Simulation summary

crystal & symmetry & case & theory & result & lab value \\
\hline
CdGeP1.5As0.5 & I-42d & randomly mixed alloy & r²SCAN+rVV10 & average volume per atom 23 Å3/atom & - \\
InTe & Fm-3m & - & r²SCAN+rVV10 & average volume per atom 30 Å3/atom & volume 29.22 Å³/atom (diffraction) \\
Cu2HfTe3 & C2/m & Cu/Hf site exchange, charge: 0 & r²SCAN & total energy change on exchanging the positions of two nearby atoms 1.92 eV & - \\
Hf3ZrO8 & P1 & (10-1)-oriented surface, 2 O termination above O and Hf, from the bulk band edges & HSE & CBM depth below vacuum 1.2 eV & - \\